First-principles data

formula	symmetry	case	measured	method	remark	result
monoclinic PdIrSi2	No. 11	(110) slab, 8.8 Å thick film	-	HSE06	-	calculated E_gap 0.00 eV
monoclinic SnGaBa2As	No. 11	(100) slab, 15.0 Å thick film	-	HSE12s+SOC	-	ionisation energy 3.03 eV
monoclinic Mg2SeIBr	No. 12	-	-	PBEsol+D3(BJ)	-	heat of formation -1.48 eV per atom
rhombohedral Cu5Mg	No. 155	(10-10) slab, 5.2 Å thick film	-	BEEF-vdW	-	work function 4.25 eV
cubic WO3	No. 221	-	WO3 (P21/c): band gap = 2.8 eV (n-type)	r2SCAN	-	calculated largest E_g near the Fermi energy 0.934 eV; calculated HOMO-LUMO energy gap ΔE_HL 0.934 eV
Y2PtIn	-	(110) film, about 10 Å thick (on the ordered crystal's own axes), with Ga for the outermost In	-	PBEsol	-	work function 3.33 eV
tetragonal Ir4Mg2SrSi4	No. 121	neutral magnesium vacancy (V_Mg), simulation box of 33 atoms	-	r2SCAN	-	average DOS within approximately ±0.4 eV of the Fermi level 0.374 states/eV per atom
Nb2CuCS2	P3m1	(11-20) surface, 10.0 Å film	-	HSE06	-	average DOS within approximately ±0.2 eV of the Fermi level 0.208 states/eV per atom
monoclinic IrK2Br6	No. 12	(001) slab, 17.8 Å thick film	-	PBEsol	-	average DOS within approximately ±0.2 eV of the Fermi level 0.767 states/eV per atom; spin polarization near the Fermi level -43.80 %; maximum spin magnetic moment on a single atom 0.490 Bohr magnetons
Nb4VRu	P4/mmm	Pt substituting for Ru, 1 in 4	-	r2SCAN+SOC	-	average DOS within approximately ±0.4 eV of the Fermi level 0.917 states/eV per atom
La3Pd	Cmcm	(110) surface, 11.0 Å film	-	optB86b-vdW	-	work function 2.90 eV
orthorhombic Cu4AgNi3	No. 25	indium-for-silver substitution (In_Ag), 1 of 4 replaced	-	MACE-MPA-0 (machine-learned potential)	-	substitution energy E_sub -0.49 eV
triclinic Si2Sb2TeS5	No. 1	-	-	r2SCAN+D3(BJ)	-	conduction-band effective mass 0.61 m_0
tetragonal NiPt4Sr2Ge3	No. 115	gallium-for-platinum substitution (Ga_Pt) (site 2 of 3), dopant: Ga, 25%	-	vdW-DF3-opt1	-	average DOS within approximately ±0.4 eV of the Fermi level 0.670 states/eV per atom
tetragonal CdAg2GeS4	No. 121	manganese-for-silver substitution (Mn_Ag), 1 of 8 replaced	-	r2SCAN	-	a-axis lattice constant 5.651 Å; c 11.56 Å; avg. dopant–NN distance (4 neighbors) 2.422 Å; relative change in volume per atom 0.233 %
hexagonal SnInAu	No. 186	neutral indium vacancy (V_In), simulation box of 24 atoms	-	PBEsol	-	average DOS within approximately ±0.4 eV of the Fermi level 0.407 states/eV per atom
tetragonal Co2B	No. 140	silicon-for-cobalt substitution (Si_Co), dopant: Si, 25%	-	HSE06	-	average DOS within approximately ±0.4 eV of the Fermi level 0.121 states/eV per atom; spin polarization near the Fermi level 25.07 %; total magnetic moment per cell 3.027 Bohr magnetons; maximum spin magnetic moment on a single atom 1.543 Bohr magnetons
GaAl2BAs4	Pmm2	Ge substituting for Ga, 1 in 4	-	PET-OMat-S (machine-learned potential)	-	substitution energy E_sub 1.03 eV
tetragonal Ga2GeS	No. 122	-	-	PBEsol	doubtful	direction-averaged hole mass m_h (harmonic mean) 0.157 m_0
tetragonal RbCl2	No. 139	fluorine-for-chlorine substitution (F_Cl) (6-fold site), 1 of 20 replaced	-	LDA	-	calculated largest E_g near the Fermi energy 2.423 eV; calculated HOMO-LUMO energy gap ΔE_HL 2.423 eV
monoclinic GaIn5PAs5	No. 8	-	-	r2SCAN	-	calculated E_gap 0.29 eV
hexagonal RuV3Zr2	No. 194	(10-10) slab, 13.6 Å thick film	-	PBEsol	-	calculated E_gap 0.00 eV
trigonal Al2WV3C2	No. 156	(11-20) slab, 5.8 Å thick film	-	r2SCAN+SOC	-	average DOS within approximately ±0.2 eV of the Fermi level 0.661 states/eV per atom
tetragonal ZnAgPS4	No. 82	-	ZnAgPS4 (Pna21): volume = 20.59 Å³/atom (diffraction)	PBEsol	-	volume 21.4 Å³/atom
tetragonal Au4Pt	No. 87	(101) slab, 6.9 Å thick film	-	BEEF-vdW	-	work function 5.43 eV
cubic TaZrBa2O6	No. 225	-	-	r2SCAN	-	average DOS within approximately ±0.4 eV of the Fermi level 0.200 states/eV per atom; Hill shear modulus 95.45 GPa; Hill-averaged Young's modulus 242.7 GPa; alloy formation enthalpy from the Pm-3m parent compounds BaTaO3 and BaZrO3 -4.431 meV per atom; isotropic Poisson ratio (VRH) 0.272; longitudinal wave velocity of the polycrystalline aggregate 6.380 km s⁻¹
orthorhombic ordered Hf0.125Ti0.875N	No. 65	-	-	LDA	-	average DOS within approximately ±0.4 eV of the Fermi level 0.423 states/eV per atom
PtAg7	Fm-3m	neutral Ag vacancy (next to 10 Ag and 2 Pt), 32-atom cell, Pt-rich	-	HSE06	doubtful: it includes the strain energy of another functional's geometry	E_f 0.94 eV
tetragonal Ru8Ir	No. 139	-	-	PBEsol	-	heat of formation 0.08 eV per atom
monoclinic ordered Sr0.2Ca0.8S	No. 12	(100) slab, 11.6 Å thick film	-	r2SCAN	-	E_vac − E_CBM 2.78 eV
ZrTi2TaN4	P2/m	O substituting for N (next to 2 Ta, 3 Ti and 1 Zr), 1 in 16	-	r2SCAN	-	a-axis lattice constant 5.352 Å; cell parameter along the b axis 3.097 Å; c 5.355 Å; avg. dopant–NN distance (6 neighbors) 2.336 Å; relative change in volume per atom 0.562 %
rhombohedral AgTi3Te6	No. 148	(11-20) slab, 9.8 Å thick film	-	N12	-	work function 4.68 eV